Computed values

MgSc3Fe2 (P4/mmm, No. 123) by r2SCAN meta-GGA (remark: doubtful: two programs disagree under PBEsol) → c-axis length 10.77 angstrom
NbAg3 (P4/nmm) by r2SCAN meta-GGA (remark: doubtful: two programs disagree under PBEsol) → c-axis length 12.12 angstrom, ⟨d_NN⟩ (Ag site, 10-fold coordination) 2.889 angstrom
KLuSe2 (P-3m1), +1% biaxial strain in the (10-10) plane by r2SCAN meta-GGA → c-axis length 7.885 angstrom, density 5.393 g cm⁻³, avg. NN distance r_NN 2.959 angstrom, shortest bond length from K to its first coordination sphere 3.350 angstrom, longest K–X distance (X = first-shell neighbor) 3.351 angstrom, ε_⊥ (normal to the (10-10) plane) -0.528 %
Fr2RbH3 (I4/mmm, No. 139), -2% biaxial strain in the (100) plane by r2SCAN meta-GGA → c-axis length 18.62 angstrom, density 4.742 g cm⁻³, avg. NN distance r_NN 3.024 angstrom, shortest bond length from Rb to its first coordination sphere 2.931 angstrom, longest Rb–X distance (X = first-shell neighbor) 3.171 angstrom, ε_⊥ (normal to the (100) plane) 1.189 %
Zr2Ir3Cd2 (R-3m) by r2SCAN meta-GGA (remark: doubtful: two programs disagree under PBEsol) → c-axis length 21.74 angstrom
CsNa2CuO2 (I4/mmm, No. 139) by DFT (PBEsol) (remark: doubtful) → c-axis length 9.805 angstrom
alpha-silver gallium oxide, +3% uniaxial strain along [1-100] by DFT (PBEsol) → c-axis length 18.48 angstrom, density 7.164 g cm⁻³, avg. NN distance r_NN 2.015 angstrom, shortest bond length from Ga to its first coordination sphere 1.992 angstrom, longest Ga–X distance (X = first-shell neighbor) 2.039 angstrom, strain averaged over the two transverse directions -0.634 % [expt.: unstrained AgGaO2 (3-layer polytype, R-3m): a = 2.989, c = 18.534 Å (powder)]
SrCoF6 (R-3m, No. 166), +2.25% uniaxial strain along [1-100] by r2SCAN meta-GGA → c-axis length 6.849 angstrom, density 4.260 g cm⁻³, avg. NN distance r_NN 1.943 angstrom, shortest bond length from F to its first coordination sphere 1.844 angstrom, longest F–X distance (X = first-shell neighbor) 1.848 angstrom, strain averaged over the two transverse directions -0.730 %
TiNbVBi (I4/mmm, No. 139), -1% biaxial strain in the (100) plane by r2SCAN meta-GGA → c-axis length 11.85 angstrom, density 9.268 g cm⁻³, avg. NN distance r_NN 2.774 angstrom, shortest bond length from Bi to its first coordination sphere 2.921 angstrom, longest Bi–X distance (X = first-shell neighbor) 2.968 angstrom, ε_⊥ (normal to the (100) plane) 0.788 %
α-Sr2VO4 (I4/mmm), +2.4% biaxial strain in the (100) plane by r2SCAN meta-GGA → c-axis length 13.01 angstrom, density 5.098 g cm⁻³, avg. NN distance r_NN 2.128 angstrom, shortest bond length from Sr to its first coordination sphere 2.577 angstrom, longest Sr–X distance (X = first-shell neighbor) 2.718 angstrom, ε_⊥ (normal to the (100) plane) -1.415 % [expt.: unstrained Sr2VO4 (I4/mmm): a = 3.837, c = 12.543 Å (powder, 280 K, high-resolution synchrotron XRD)]
ZnSeO4 (I41/a) by r2SCAN+rVV10 (remark: doubtful: two programs disagree under rVV10) → c-axis length 13.70 angstrom
Al2Se5 (I4/m, No. 87), +1% uniaxial strain along [100] by r2SCAN meta-GGA → c-axis length 6.391 angstrom, density 4.173 g cm⁻³, avg. NN distance r_NN 2.453 angstrom, shortest bond length from Se to its first coordination sphere 2.415 angstrom, longest Se–X distance (X = first-shell neighbor) 2.682 angstrom, strain averaged over the two transverse directions 0.043 %
ScAl2N3 (I-4m2), -2.25% uniaxial strain along [100] by r2SCAN meta-GGA → c-axis length 13.89 angstrom, density 3.372 g cm⁻³, avg. NN distance r_NN 1.931 angstrom, shortest bond length from N to its first coordination sphere 1.900 angstrom, longest N–X distance (X = first-shell neighbor) 2.073 angstrom, strain averaged over the two transverse directions 0.567 %
MgWRh2 (P4/mmm, No. 123), +4.5% biaxial strain in the (100) plane by r2SCAN meta-GGA → c-axis length 7.470 angstrom, density 10.92 g cm⁻³, avg. NN distance r_NN 2.728 angstrom, shortest bond length from W to its first coordination sphere 2.702 angstrom, longest W–X distance (X = first-shell neighbor) 3.003 angstrom, ε_⊥ (normal to the (100) plane) -2.400 %
NaDyS2 (R-3m, No. 166), -1% biaxial strain in the (11-20) plane by DFT (PBEsol) → c-axis length 19.53 angstrom, density 4.782 g cm⁻³, avg. NN distance r_NN 2.738 angstrom, shortest bond length from Dy to its first coordination sphere 2.700 angstrom, longest Dy–X distance (X = first-shell neighbor) 2.714 angstrom, ε_⊥ (normal to the (11-20) plane) 0.523 % [expt.: unstrained NaDyS2 (α-NaFeO2 type, R-3m): a = 3.978, c = 19.92 Å (X-ray diffraction)]
LaPdGe2Si (I4mm, No. 107), -2% biaxial strain in the (100) plane by r2SCAN meta-GGA → c-axis length 9.557 angstrom, density 7.243 g cm⁻³, avg. NN distance r_NN 2.583 angstrom, shortest bond length from Ge to its first coordination sphere 2.480 angstrom, longest Ge–X distance (X = first-shell neighbor) 2.612 angstrom, ε_⊥ (normal to the (100) plane) 2.136 %